[PBE+D3(BJ)] Mo1 Se8 Ta2 W1 (space group No. 156), uniaxial strain ε = -0.75% along [11-20]: calculated band gap = 0.00 eV
[PBE] Ge2 La1 Pd2 (space group No. 139) (remark: without LO-TO splitting): highest zone-center phonon frequency = 215 cm-1
[PBEsol] MgCdZnO3 (space group P3m1): calculated band gap = 1.04 eV
[MACE-MPA-0 (machine-learned potential)] Cd3 S1 Si1 (space group No. 156) (remark: doubtful: it relaxed to a cell whose proportions differ from the given one's by over 8%): lowest optical phonon at the zone centre (negative if imaginary) = 35.48 cm⁻¹
[PBE] oldhamite (CaS), +0.75% (001) biaxial strain: volume = 23.5 Å³/atom; vs observed: unstrained CaS (Fm-3m): volume = 23.03 Å³/atom (diffraction)
[PBEsol] C1 Sn1 Ta1 Ti1 (space group No. 156): density = 8.322 g/cm³, mean distance to the nearest neighbour = 2.321 Å, lattice constant a = 3.224 Å, lattice constant c = 15.94 Å, mean distance from the Ti site to its first shell of neighbours = 2.789 Å
[PBE] wurtzite SnC (space group P63mc), -0.75% biaxial strain in the (0001) plane: hole mass (harmonic mean over directions) = 0.220 m_e, energy relative to the unstrained cell = 1.996 meV/atom, mean in-plane stress, positive in tension = -2.463 GPa
[vdW-DF-C09] As1 Ga1 Ni2 (space group No. 26), [010]–[001] shear strain: +4.5%: density of states within about 0.2 eV of the Fermi level = 0.382 states/eV per atom
[PBEsol] Ba1 Ca1 Nb2 O6 (space group No. 44): density of states within about 0.2 eV of the Fermi level = 0.261 states/eV per atom
[PBE] AgSbTi2O6 (space group R3), -0.75% biaxial strain in the (0001) plane: calculated smallest direct gap = 2.588 eV
[r2SCAN] Al2 Nb3 W3 (space group No. 25): volume = 16.3 Å³/atom
[PW91] Ge1 Se1 Sn4 Te4 (space group No. 160): mean electron effective mass = 0.37 m_e
[LDA] GaN (space group P63/mmc): bulk modulus = 237 GPa; vs observed: GaN (hexagonal, P63mc): bulk modulus = 188 GPa
[PBE] Ge2 S3 Se5 Sn2, isolated sheet, biaxially strained in plane by -2.4% (remark: doubtful): ionization energy = 5.58 eV
[PET-OMat-S (machine-learned potential)] C1 N5 Nb3 Ru3 (space group No. 99): volume = 10.5 Å³/atom
[PBEsol] Pt3 Sn2 Zn3 (space group No. 25), uniaxial strain ε = -1.6% along [100]: lattice constant a = 4.001 Å, lattice constant b = 5.741 Å, lattice constant c = 5.910 Å, density = 12.46 g/cm³, mean distance to the nearest neighbour = 2.635 Å, shortest distance from Sn to its first shell of neighbours = 2.780 Å
[LDA] Ni1 Pt1 Si4 V2 (space group No. 6): mean distance from the V site to its first shell of neighbours = 2.692 Å
[LDA] BaSrZr2O6 (space group Pmm2): calculated smallest direct gap = 3.446 eV
[PBE] CdMnTe2 (space group Cmmm), -2% biaxial strain in the (100) plane: calculated band gap = 0.00 eV; vs observed: unstrained CdMnTe2 (alloy, F-43m): band gap = 2.2 eV (293 K, optical absorption edge)
[PBEsol] Ge1 In1 Sc1 Se4 (space group No. 119): density = 5.530 g/cm³, mean distance to the nearest neighbour = 2.697 Å, lattice constant a = 5.482 Å, lattice constant c = 10.96 Å, mean distance from the In site to its 6 nearest neighbours = 2.756 Å
[B3LYP] Ga1 In1 Sb2 (space group No. 156), +2% (0001) biaxial strain: calculated band gap = 0.00 eV; vs observed: unstrained Ga0.5In0.5Sb (alloy, F-43m): band gap = 0.34 eV
[r2SCAN] Fe6 Ge6 Zr1 (space group No. 191), -2.4% (11-20) biaxial strain: net magnetic moment = 1.07 μB/atom
[LDA] Nb3WNi4Si4 (space group Pm), -0.8% biaxial strain in the (001) plane: volume = 12.7 Å³/atom
[LDA] In2GaSe3 (space group C2/m): calculated band gap = 0.70 eV
[SevenNet-0 (machine-learned potential)] Ba2TiRuO6 (space group P4/mmm): bulk modulus = 149 GPa
[LDA] YGaN2 (space group P3m1): lowest optical phonon at the zone centre (negative if imaginary) = 120.5 cm⁻¹
[PBE] Ag3 Pd3 Sn2 (space group No. 25): density = 10.31 g/cm³, mean distance to the nearest neighbour = 2.851 Å, lattice constant a = 4.730 Å, lattice constant b = 5.932 Å, lattice constant c = 5.054 Å, mean distance from the Pd site to its 12 nearest neighbours = 2.921 Å
[PBE] Mg1 Mn1 S2 (space group No. 12), [001]–[010] shear strain: +0.75%: net magnetic moment = 0.00 μB/atom
[PBE] Ag1 Sb3 Zr5 (space group No. 193), uniaxial strain ε = -0.8% along [11-20]: volume = 21.5 Å³/atom
[PET-MAD-S 1.6 (machine-learned potential)] Mo1 N1 (space group No. 194), [1-100]–[0001] shear strain: +3.6%: energy relative to the unstrained cell = 6.949 meV/atom, shear stress = 6.268 GPa
[r2SCAN+rVV10] As2 Ga4 In1 Sb3 (space group No. 160), +3% (0001) biaxial strain: calculated band gap = 0.00 eV
[PBE+D3(BJ)] Cr2 O3 S3 (space group No. 35) (remark: doubtful): density of states within about 0.2 eV of the Fermi level = 0.202 states/eV per atom, spin polarisation near the Fermi level = 65.87 %